{"formula": "Sr-Pt-Ga compound SrPtGa2", "sg": "R-3m, no. 166", "xc": "PET-OMat-S (machine-learned potential)", "volume per atom [Å3/atom]": 22.7}
{"formula": "NaYO2", "sg": "R3m", "xc": "PET-OMAD-S (machine-learned potential)", "volume per atom [Å3/atom]": 14.2, "lab value": "NaYO2 (C2/c): volume 13.62 Å³/atom (diffraction)"}
{"formula": "PdCd", "sg": "P4/mmm", "xc": "r2SCAN+D3(BJ)-ATM", "volume per atom [Å3/atom]": 16.7, "lab value": "volume 16.64 Å³/atom (diffraction)"}
{"formula": "ZrAgAl2", "sg": "P4/mmm", "xc": "SCAN", "volume per atom [Å3/atom]": 17.4}
{"formula": "In4NAs3", "sg": "Cm", "xc": "vdW-DF-C09", "volume per atom [Å3/atom]": 25.1}
{"formula": "Sr-Ag compound Sr4Ag", "sg": "Pm-3m, no. 221", "xc": "DFT-HSE06", "volume per atom [Å3/atom]": 51.0}
{"formula": "Ni-Al compound NiAl2", "sg": "Immm, no. 71", "xc": "r2SCAN+rVV10", "volume per atom [Å3/atom]": 14.1}
{"formula": "barium zinc silicide Ba2Zn3Si", "sg": "P-6m2, no. 187", "xc": "PET-OMAD-S (machine-learned potential)", "volume per atom [Å3/atom]": 26.7}
{"formula": "As1 Ba3 H3 P2 Zn3", "sg": "R3, no. 146", "xc": "MACE-MPA-0 (machine-learned potential)", "volume per atom [Å3/atom]": 20.3}
{"formula": "barium nickel gold arsenide Ba2NiAuAs2", "sg": "P-6m2, no. 187", "xc": "r2SCAN+rVV10", "volume per atom [Å3/atom]": 25.5}
{"formula": "Sn2GeSi2C", "sg": "Cm", "xc": "DFT-r2SCAN", "volume per atom [Å3/atom]": 21.1}
{"formula": "Ti2CuAl3", "sg": "Pm", "xc": "PET-OMat-S (machine-learned potential)", "volume per atom [Å3/atom]": 15.6}
{"formula": "Ca1 Cd1 F2 H2 O2", "sg": "Pm, no. 6", "xc": "SevenNet-0 (machine-learned potential)", "volume per atom [Å3/atom]": 12.4}
{"formula": "Hf-W-Mn compound Hf2W3Mn", "sg": "R-3m, no. 166", "xc": "DFT-HSE06", "volume per atom [Å3/atom]": 17.1}
{"formula": "Cs1 Pb2 Rb1 S1 Te2", "sg": "Cm, no. 8", "xc": "DFT-r2SCAN", "volume per atom [Å3/atom]": 43.3}
{"formula": "LuNi4Sn", "sg": "F-43m", "xc": "rMS-RPBEl", "volume per atom [Å3/atom]": 13.9, "lab value": "volume 14.18 Å³/atom (diffraction)"}
{"formula": "Ni2Ga2Al", "sg": "P-3m1", "case": "-0.5% biaxial strain in the (0001) plane", "xc": "optB86b-vdW", "volume per atom [Å3/atom]": 13.6}
{"formula": "lanthanum copper oxide LaCuO2", "sg": "C2/m, no. 12", "xc": "DFT-r2SCAN", "volume per atom [Å3/atom]": 18.1, "lab value": "LaCuO2 (R-3m): volume 18.10 Å³/atom (diffraction)"}
{"formula": "scandium aluminum nitride ScAlN2", "sg": "P4/mmm, no. 123", "case": "+2.4% biaxial strain in the (001) plane", "xc": "DFT-PBEsol", "volume per atom [Å3/atom]": 10.3}
{"formula": "Rb2TlGaSe6", "sg": "Cm", "xc": "DFT-PBEsol", "volume per atom [Å3/atom]": 30.0}
{"formula": "scandium gallium nitride ScGaN2", "sg": "R-3m, no. 166", "case": "-2% uniaxial strain along [0001]", "xc": "PET-OMat-S+D3(BJ) (machine-learned potential)", "volume per atom [Å3/atom]": 10.3}
{"formula": "iron cobalt silicide FeCoSi4", "sg": "I422, no. 97", "xc": "DFT-HSE06", "volume per atom [Å3/atom]": 11.7}
{"formula": "tantalum zirconium vanadium nitride Ta2Zr3VN6", "sg": "P-6m2, no. 187", "xc": "PET-OMat-S (machine-learned potential)", "volume per atom [Å3/atom]": 11.1}
{"formula": "Al1 As3 In3 Sb1", "sg": "Pmm2, no. 25", "case": "at 1 GPa", "xc": "DFT (LDA)", "volume per atom [Å3/atom]": 27.1}
{"formula": "Pd-Cu-Sn compound Pd2CuSn4", "sg": "R-3m, no. 166", "case": "+1.6% biaxial strain in the (10-10) plane", "xc": "DFT-r2SCAN", "volume per atom [Å3/atom]": 21.1}
{"formula": "Ta-W compound Ta3W2", "sg": "I4/mmm, no. 139", "xc": "DFT-PBEsol", "volume per atom [Å3/atom]": 16.7}
{"formula": "sodium metastannate", "sg": "C2/c, no. 15", "xc": "DFT-PBEsol", "volume per atom [Å3/atom]": 14.7}
{"formula": "Cs1 H2 Rb1 S2", "sg": "Pm, no. 6", "case": "+1.5% biaxial strain in the (100) plane", "xc": "DFT-HSE06", "volume per atom [Å3/atom]": 30.2}
{"formula": "barium rhodium boride BaRh3B2", "sg": "P6/mmm, no. 191", "case": "-1% biaxial strain in the (0001) plane", "xc": "r2SCAN+SOC", "volume per atom [Å3/atom]": 13.9}
{"formula": "Ni-Ag-Cu compound NiAgCu3", "sg": "Imm2, no. 44", "case": "-3% biaxial strain in the (001) plane", "xc": "DFT-r2SCAN", "volume per atom [Å3/atom]": 12.3}
{"formula": "GaAl4As4Sb", "sg": "I-4m2", "xc": "GFN1-xTB (tight binding)", "volume per atom [Å3/atom]": 22.9}
{"formula": "As1 Ga4 P2 Sb1", "sg": "P3m1, no. 156", "xc": "DFT-r2SCAN", "volume per atom [Å3/atom]": 22.9}